pentatitanium trisilicide in P6₃/mcm by vdW-DF3-opt2 -> bulk modulus 145 GPa [experiment: bulk modulus 140 GPa (single crystal, Hill average of elastic constants measured by resonance)]
pyrite FeS2 in Pa-3, on the r2SCAN structure by TASK -> computed band gap 0.92 eV
cerussite (lead carbonate) in Pnma by DFT-LDA -> lattice constant a 5.897 Å, lattice constant b 5.102 Å, lattice constant c 8.440 Å [experiment: a = 6.141, b = 5.179, c = 8.492 Å (diffraction, on the paper's own axes)]
yttrium tetraboride in P4/mbm by HSE06+D3 -> lattice constant a 7.015 Å, lattice constant c 3.967 Å [experiment: a = 7.111, c = 4.017 Å]
tetragonal europium vanadate in I4₁/amd by GGA-PBEsol -> volume 13.8 Å³ per atom
Mn7SiO12 in I41/acd by HSE -> computed least direct gap 1.85 eV
zinc blende aluminium phosphide by optB86b-vdW -> volume 20.7 Å³ per atom
spinel-type mercuric potassium cyanide by SCAN -> elastic constant C33 22.7 GPa, elastic constant C44 2.5 GPa, elastic constant C66 2.5 GPa
NiCr2O4 in Fd-3m by r2SCAN+rVV10 -> bulk modulus 192 GPa [experiment: NiCr2O4 (I41/amd): bulk modulus 183 GPa (powder, 300 K, synchrotron XRD in helium-loaded diamond-anvil cell)]
CuAl2-type dimanganese boride by SCAN -> lattice constant a 5.093 Å, lattice constant c 4.239 Å [experiment: a = 5.149, c = 4.209 Å (tetragonal)]
LaSbS₂Br₂ in P2₁/c by GGA-PBEsol -> formation energy -1.34 eV per atom
HfAu in P4/nmm by BEEF-vdW -> lattice constant a 3.517 Å, lattice constant c 6.423 Å [experiment: a = 3.46 Å (TiCu type (B11))]
erbium orthophosphate in I4₁/amd by r2SCAN+D4 -> volume 11.5 Å³ per atom [experiment: volume 11.73 Å³/atom (diffraction)]
Zr₂Ga in I4/mcm by vdW-DF-cx -> volume 19.8 Å³ per atom [experiment: volume 20.39 Å³/atom (diffraction)]
ilmenite (ferrous titanate) by r2SCAN+D3 -> net magnetic moment 0.80 μB per atom
zircon-type yttrium chromate(V) by PBE+U -> elastic constant C33 289 GPa, elastic constant C44 46.9 GPa, elastic constant C66 17.0 GPa